PET-MAD-S 1.6+D3(BJ) (machine-learned potential) predicts that monoclinic ordered BiSbS$_{1.5}$Te$_{1.5}$ (space group Cm, No. 8) (under uniaxial strain of -1.5% in the [010] direction) has a strain energy of 1.084 meV/atom and an applied uniaxial stress (σ > 0 for tension) of -0.798 GPa.

PBEsol gives orthorhombic AuCuSn$_2$ intermetallic (space group Pmma, No. 51) a V/N of 21 Å^3/atom.

Experimentally, Li2O (Fm-3m) has a volume of 8.18 Å³/atom (diffraction). PBEsol gives Li2O (space group Pn-3m) a V/N of 12 Å^3/atom.

LDA gives monoclinic ordered WS$_{1.75}$Se$_{0.25}$ (space group Pm, No. 6) (-2.4% biaxial (001) strain at constant perpendicular cell length) a calculated band gap E$_g$ of 0.8 eV.

PBEsol gives monoclinic PbMg$_5$S$_2$Se$_4$ (space group Cm, No. 8) a directional harmonic mean hole mass ⟨1/m$_h$*⟩⁻¹ of 0.756 m_0.

r2SCAN gives cubic titanium disilicide (space group Fm$\bar{3}$m, No. 225) a DOS within ~0.2 eV of E$_F$ of 0.696 states/eV per atom, an average electron speed at the Fermi level of 5.192 10⁵ m/s, a spin polarisation near the Fermi level of 29.45 % and a largest atomic spin magnetic moment of 0.522 μB.

rev-vdW-DF2 gives orthorhombic Pb$_2$BiTaO$_6$ (lead bismuth tantalum oxide) (space group Pmm2, No. 25) (external pressure of 1.5 GPa) (remark: doubtful) a directional harmonic mean hole mass ⟨1/m$_h$*⟩⁻¹ of 1.543 m_0.

PBE predicts that orthorhombic FeCoPtNi intermetallic (space group Pmmm, No. 47) ((001) biaxial strain, ε = -1%) has a DOS within ~0.2 eV of E$_F$ of 0.697 states/eV per atom, an average electron speed at the Fermi level of 3.739 10⁵ m/s, a spin polarisation near the Fermi level of -44.42 %, a largest atomic spin magnetic moment of 2.885 μB, a strain energy of 2.682 meV/atom and a direction-averaged in-plane stress σ$_{ip}$ (positive for tension) of -3.297 GPa.

PBE+U gives NaNiNO4 (space group Pnma) an a of 10.28 Å, a b of 3.589 Å and a lattice constant c of 9.829 Å.

SevenNet-l3i5 (machine-learned potential) gives trigonal SiC$_3$O$_8$ (space group P3m1, No. 156) (remark: doubtful: it relaxed to a cell whose proportions differ from the given one's by over 8%) a formation energy from the elements of -1.1 eV atom⁻¹.

PBE gives orthorhombic Fe$_3$BP (space group Cmcm, No. 63) an a of 3.337 Å, a b of 8.743 Å and a lattice constant c of 6.891 Å.

PBE predicts that orthorhombic ZrTa$_2$Si$_6$ (zirconium tantalum silicide) (space group C222, No. 21) ((010) biaxial strain, ε = -2.4%) has a V/N of 15 Å^3/atom.